When ordered W<sub>0.75</sub>Mo<sub>0.25</sub>O<sub>3</sub> (Pmm2, No. 25) (-0.5% biaxial strain in the (010) plane) is calculated with r2SCAN meta-GGA, the maximum distance from Mo to its first-shell neighbors is 1.892 Å and the out-of-plane strain normal to (010) is 0.405 %.
When strontium hafnium selenide (SrHfSe<sub>3</sub>) (Amm2, No. 38) (on the lattice of BaHfSe3) is calculated with TASK, the threshold energy for strong absorption (10 per micrometer) is 2.249 eV, the reflectivity at 589 nm is 27.87 %, the n at 589 nm is 3.205, the imaginary refractive index (589 nm) is 0.302, the n at 193 nm is 2.106 and the imaginary refractive index (193 nm) is 1.062.
We ran HSE06 hybrid DFT on SnNi<sub>4</sub>S<sub>4</sub> (I-42m, No. 121) and found that its formation enthalpy is -0.1 eV atom⁻¹.
We ran DFT (PBEsol) on RhNaCs2F6 (Fm-3m, #225) and found that its cell volume per atom is 16 Å^3/atom.
When ordered WGe<sub>0.5</sub>Sn<sub>1.5</sub> (Cm, No. 8) (+6.75% shear strain between [010] and [001]) is calculated with revTPSS, the average DOS within approximately ±0.2 eV of the Fermi level is 0.275 states/eV per atom.
When Na<sub>2</sub>Ta<sub>2</sub>Se<sub>3</sub>S (P3m1, No. 156) (+1% biaxial strain in the (0001) plane) is calculated with SevenNet-l3i5 (machine-learned potential), the E(ε) − E(0) is 2.095 meV per atom and the mean in-plane stress (negative in compression) is 1.647 GPa.
When SbS (P6<sub>3</sub>mc, No. 186) is calculated with HSE06+D3(BJ) (remark: doubtful), the average DOS within approximately ±0.2 eV of the Fermi level is 0.598 states/eV per atom and the ⟨v<sub>F</sub>⟩ is 6.124 10⁵ m/s.
When FeV<sub>2</sub>TeS<sub>5</sub> (Cm, No. 8) is calculated with r2SCAN+rVV10 (remark: doubtful: it includes the strain energy of another functional's geometry), the formation enthalpy is -0.7 eV atom⁻¹.
We ran HSE06 hybrid DFT on neptunium trichloride (NpCl<sub>3</sub>) (P6<sub>3</sub>/m, No. 176) (+1% uniaxial strain along [0001]) and found that its largest local spin magnetic moment μ<sub>spin</sub> is 3.949 μ_B.
When CsCdAs<sub>3</sub>O<sub>6</sub> (R3, No. 146) is calculated with r2SCAN meta-GGA, the calculated direct gap E<sub>g</sub>,dir is 3.185 eV.
When MgRuIn (Amm2, No. 38) (-1.2% biaxial strain in the (001) plane) is calculated with DFT (PBEsol) (remark: doubtful: the average over energy may be far from the value at the Fermi level itself, and can even change the other way), the average DOS within approximately ±0.2 eV of the Fermi level is 0.440 states/eV per atom.
We ran HSE06 hybrid DFT on HfTa<sub>6</sub>P<sub>4</sub> (P-6m2, No. 187) and found that its wavenumber of the lowest-lying optical phonon at the Brillouin zone centre (negative if imaginary) is 17.18 cm-1.
We ran HSE06+D3(BJ) on WMo<sub>2</sub>S<sub>5</sub>Te (P3m1, No. 156) (remark: doubtful: it includes the strain energy of another functional's geometry) and found that its formation enthalpy is -0.9 eV atom⁻¹.
We ran DFT-LDA on Ti6PdSe2 (P-62m) (on the lattice of Zr6PdSe2) and found that its average DOS within approximately ±0.2 eV of the Fermi level is 0.969 states/eV per atom.
We ran MACE-MPA-0 (machine-learned potential) on Co2NiRuAl4 (Pmm2) and found that its cell volume per atom is 12 Å^3/atom.
When GeSi<sub>5</sub>C<sub>6</sub> (P-4m2, No. 115) is calculated with GFN1-xTB (tight binding), the G<sub>VRH</sub> is 132.5 GPa, the Hill Young's modulus E<sub>H</sub> is 325.1 GPa, the elastic constant C<sub>11</sub> is 399.1 GPa, the elastic constant C<sub>12</sub> is 58.22 GPa and the elastic constant C<sub>13</sub> is 137.3 GPa.
We ran r2SCAN meta-GGA on V<sub>3</sub>Al<sub>2</sub>C<sub>2</sub>N<sub>3</sub> (R3m, No. 160) and found that its unit cell dimension a is 2.894 Å, its lattice constant c is 35.94 Å, its ρ is 5.215 g cm⁻³, its average nearest-neighbour interatomic distance is 2.034 Å, its shortest C nearest-neighbour distance is 2.019 Å and its maximum distance from C to its first-shell neighbors is 2.070 Å.
In experiments on Ba2P2O7 (Pnma), the volume is 16.36 Å³/atom (296 K, diffraction). When barium pyrophosphate (Ba<sub>2</sub>P<sub>2</sub>O<sub>7</sub>) (C2/m, No. 12) is calculated with r2SCAN meta-GGA, the cell volume per atom is 17 Å^3/atom.
When vanadium digermanide (VGe<sub>2</sub>) (Fddd, No. 70) is calculated with r2SCAN meta-GGA, the formation enthalpy is -0.1 eV atom⁻¹.
We ran PBEsol+D3 on NaIBr<sub>2</sub> (R-3m, No. 166) (remark: doubtful: it relaxed to a cell whose proportions differ from the given one's by over 8%; without LO-TO splitting) and found that its highest Γ-point phonon frequency is 195 cm-1.
When Sc<sub>2</sub>TiC<sub>3</sub> (P-3m1, No. 164) is calculated with r2SCAN meta-GGA, the formation enthalpy is -0.6 eV atom⁻¹.
In the lab, unstrained V3Si (A15, Pm-3n) shows a density of 5.67 g/cm³ (fast-neutron irradiated, hydrostatic weighing). When A15 trivanadium silicide (Pm-3n, No. 223) (+0.5% uniaxial strain along [110]) is calculated with r2SCAN meta-GGA, the ρ is 5.848 g cm⁻³, the average nearest-neighbour interatomic distance is 2.400 Å, the shortest Si nearest-neighbour distance is 2.614 Å, the maximum distance from Si to its first-shell neighbors is 2.622 Å and the average transverse strain is -0.207 %.
When ordered GaP<sub>0.75</sub>Sb<sub>0.25</sub> (I-42m, No. 121) is calculated with HSE06 hybrid DFT, the cell volume per atom is 22 Å^3/atom.
We ran DFT-LDA on GeBiTe<sub>3</sub> (R-3, No. 148) (remark: doubtful: it includes the strain energy of another functional's geometry) and found that its formation enthalpy is -0.1 eV atom⁻¹.
We ran r2SCAN+rVV10 on WRh<sub>3</sub> (Pm-3m, No. 221) and found that its average DOS within approximately ±0.2 eV of the Fermi level is 0.676 states/eV per atom, its ⟨v<sub>F</sub>⟩ is 4.157 10⁵ m/s and its energy difference ΔE with respect to the P63/mmc phase is 56.10 meV per atom.
When HfIrNiSi<sub>2</sub> (Cccm, No. 66) (on the lattice of HfCoNiSi2) is calculated with r2SCAN meta-GGA, the average nearest-neighbour interatomic distance is 2.340 Å and the average of the 4 shortest interatomic distances from the Ir site is 2.316 Å.
We ran PET-OMAD-S (machine-learned potential) on LiNaPb<sub>2</sub>Cl<sub>6</sub> (R3, No. 146) (R3 order with 12% unlike pairs) and found that its cell volume per atom is 27 Å^3/atom.
We ran PET-OMat-S (machine-learned potential) on Fe<sub>2</sub>Co<sub>3</sub>In (C2/m, No. 12) (remark: without LO-TO splitting) and found that its highest Γ-point phonon frequency is 291 cm-1.
When Pt<sub>5</sub>Cu (Amm2, No. 38) is calculated with SevenNet-l3i5 (machine-learned potential), the elastic-constant Debye temperature T<sub>D</sub> is 202.3 K.
When AgCu<sub>2</sub>SnSe<sub>4</sub> (I-42m, No. 121) is calculated with r2SCAN meta-GGA, the formation enthalpy is -0.3 eV atom⁻¹.
When HfSn<sub>4</sub>S<sub>4</sub>Se<sub>6</sub> (P3m1, No. 156) is calculated with r2SCAN+D3(BJ), the cell volume per atom is 25 Å^3/atom.
When GaScO<sub>3</sub> (R3m, No. 160) (on the lattice of GaAlO3) is calculated with DFT (PBEsol) (remark: without LO-TO splitting), the highest Γ-point phonon frequency is 864 cm-1.